Simulation summary

[r²SCAN] palladium cobaltate delafossite: unit cell dimension a = 2.825 angstrom, lattice parameter c = 17.749 angstrom [expt.: a = 2.83, c = 17.743 Å (delafossite)]
[revPBE+D3] tetragonal bismuth chloride oxide (P4/nmm, tetragonal): volume per atom = 18.5 A^3/atom [expt.: volume 18.59 Å³/atom (diffraction)]
[LDA] C2GeTi3 MAX phase: formation energy = -0.95 eV per atom
[PBE+D3] CaC2-type gadolinium dicarbide: volume per atom = 14.1 A^3/atom
[AM05] PbBrF (P4/nmm): orientation-averaged shear modulus G = 12.1 GPa, polycrystalline Young's modulus E = 30.9 GPa, isotropic transverse contraction ratio = 0.276, elastic constant C11 = 70.3 GPa, elastic constant C12 = 34.6 GPa, elastic constant C13 = 23.1 GPa
[HSE06] ZnSeO3 (zinc selenite) (Pbca, orthorhombic): formation energy = -1.11 eV per atom [expt.: ZnSeO3 (β): formation enthalpy -652.7 kJ/mol (single crystal, 298.15 K, solution calorimetry)]
[LC-ωPBE] CdS4Tm2 thiospinel, structure relaxed at the r²SCAN level (remark: 4f levels left out): calculated energy gap = 7.00 eV [expt.: optical gap 2.4 eV (spinel, approximate, optical absorption)]
[HSEsol] B33 NiZr (Cmcm, orthorhombic): formation energy = -0.47 eV per atom [expt.: formation enthalpy -101 kJ/mol (298 K, direct synthesis calorimetry)]
[PBE] melilite-type Ca2O7Si2Zn: formation energy = -2.74 eV per atom
[r²SCAN0] jeppeite (potassium hexatitanate) (C2/m, monoclinic): calculated minimum vertical gap between the valence and conduction bands = 5.72 eV [expt.: band gap 3.5 eV (powder)]
[PBE0] GdVO4 (gadolinium vanadate) (I41/amd, tetragonal): elastic constant C33 = 318 GPa, elastic constant C44 = 47.0 GPa, elastic constant C66 = 15.4 GPa
[LC-ωPBE] chalcopyrite cadmium germanium arsenide, after r2SCAN+rVV10 structural relaxation: calculated minimum vertical gap between the valence and conduction bands = 4.66 eV [expt.: band gap 0.53 eV (0 K)]
[MS2] AlNiY (P-62m, hexagonal): unit cell dimension a = 6.918 angstrom, lattice parameter c = 3.887 angstrom [expt.: a = 7.039 Å (single crystal, single-crystal X-ray diffraction)]
[HSE06+D3] alpha-silver gallium oxide: unit cell dimension a = 2.964 angstrom, lattice parameter c = 18.457 angstrom [expt.: a = 2.989, c = 18.523 Å (3-layer polytype, powder XRD)]
[PBE0] L21 AlNi2Zr: unit cell dimension a = 6.082 angstrom [expt.: a = 6.123 Å (Cu2MnAl type)]
[revPBE+D3] berthierite (FeS4Sb2) (Pnma, orthorhombic) (remark: D3 may have made this false; in its own antiferromagnetic order): net magnetization = 0.00 Bohr magnetons per atom